Simulation summary

[r2SCAN meta-GGA] Mo6TiS8 (space group P1): energy of formation = -0.9 eV per atom
[r2SCAN+U] Na4SrFe3(PO4)4 (space group Pm): density = 3.66 g/cm³, energy above competing phases = 38 meV/atom
[r2SCAN meta-GGA] BS (space group P2/m): net moment = 0.0 μB per atom
[HSE06 hybrid DFT] Na2B4O7 (space group I4_1cd): computed least direct gap = 7.58 eV
[HSE06 hybrid DFT] VHfO3 (space group R3c): computed least direct gap = 3.51 eV, density = 7.89 g/cm³, energy above competing phases = 34 meV/atom
[Meep, on r2SCAN] Ir2BaP2 (space group I4/mmm): contrast of the mask's dense lines = 97.3 %, mask's difference in best focus between two pitches = 5.6 nm
[r2SCAN+rVV10] In9Zn2MgAs3Se12 (space group P1): volume = 29 Å³ per atom
[r2SCAN meta-GGA] Al3BS6 (space group P63), (10-11) surface: surface energy = 0.5 J/m²
[r2SCAN meta-GGA] SnTi2SrO6 (space group R3m): density = 5.37 g/cm³, energy above competing phases = 67 meV/atom, cohesive energy = 6.09 eV/atom
[DFT (PBEsol)] MoAl5GaBa4O16 (space group I-4m2), (213)-oriented surface (remark: perhaps lowered by a distortion): surface energy = 1.1 J/m²
[r2SCAN meta-GGA] AlZnNOF6 (space group C2/m): computed band gap = 1.9 eV
[r2SCAN meta-GGA] hcp Al, (10-10)-oriented surface: work function = 4.2 eV [lab value: Al (phase not stated): work function = 4.25 eV (average of many determinations)]
[r2SCAN meta-GGA] Mg2Pd (space group P6222), (10-11) surface: surface energy = 0.9 J/m²
[r2SCAN meta-GGA] BeB2S4 (space group Pc): computed band gap = 3.1 eV
[Boltzmann equation in PET-MAD, on a structure that the potential relaxed and DFT didn't] PdCaO2 (space group C2/m), temperature: 300: share of the lattice thermal conductivity that is tunnelling between modes at 300 K by the Boltzmann equation in a learned potential = 0.60 %, share of the heat-carrying phonons' scattering that is by four-phonon collisions at 300 K by the Boltzmann equation in a learned potential = 4.8 %, free path beyond which half of the heat is carried at 300 K by the Boltzmann equation in a learned potential = 43.6 nm, lattice thermal conductivity along a at 300 K by the Boltzmann equation in a learned potential = 10.35 W/(m K), lattice thermal conductivity along b at 300 K by the Boltzmann equation in a learned potential = 37.26 W/(m K), lattice thermal conductivity along c at 300 K by the Boltzmann equation in a learned potential = 15.06 W/(m K)
[r2SCAN+rVV10] MgBaTe2O7 (space group Ama2): net moment = 0.0 μB per atom
[r2SCAN meta-GGA] Hf7Hg2O16 (space group R-3): bulk modulus = 198 GPa
[HSE06 hybrid DFT] GaInCs2Te4 (space group I-42m): computed least direct gap = 2.28 eV
[r2SCAN+rVV10] Ge3P5 (space group Cm): free path beyond which half of the heat is carried at 300 K by the Boltzmann equation in r2SCAN = 88.6 nm, share of the heat-carrying phonons' scattering that is by four-phonon collisions at 300 K by the Boltzmann equation in r2SCAN = 8.0 %
[r2SCAN meta-GGA] Sc2Zr3N6 (space group C2/m): net moment = 0.0 μB per atom
[DFT (PBEsol)] Ni4Mn2TaZrSb4 (space group I-4): phonon-limited resistivity at 300 K along the best direction = 43.49 μΩ cm, mean spin polarisation of a current that phonons alone scatter = -44 %, size of the mean spin polarisation of a current that phonons alone scatter = 44 %, largest spin polarisation along any direction of a current that phonons alone scatter = 83 %
[r2SCAN meta-GGA] SrRh2Si2 (space group I4/mmm), (001) surface: work function = 1.6 eV
[r2SCANh] Mg2Ti3O8 (space group C2/m): energy of formation = -3.2 eV per atom
[r2SCANh] MgYbB24C4 (space group Imm2): computed least direct gap = 0.94 eV, density = 3.80 g/cm³, energy above competing phases = 4 meV/atom
[r2SCAN+rVV10] Sn2In6Cd2AsP9 (space group P2): net moment = 0.0 μB per atom
[r2SCAN+U] FeMn2NaO6 (space group C2/m): density = 3.85 g/cm³, energy above competing phases = 17 meV/atom
[HSE06 hybrid DFT] SiO2 (space group C2/c): computed least direct gap = 7.77 eV [lab value: SiO2 (P42/mnm): optical gap = 8.75 eV (single crystal, 290 K, optical absorption threshold)]
[r2SCAN meta-GGA] AlMg2CuS4 (space group Pmn2_1): energy of formation = -1.3 eV per atom
[r2SCAN+rVV10] Ag2CdGeTe4 (space group I-4): bulk modulus = 46 GPa
[DFT (PBEsol)] MnIrSi3 (space group Pbcn): energy of formation = -0.6 eV per atom
[r2SCAN meta-GGA] In3LaS6 (space group P2_1/m), (10-1)-oriented surface: surface energy = 0.2 J/m²
[r2SCAN+rVV10] Ca6N2Te3 (space group R-3c): volume = 25 Å³ per atom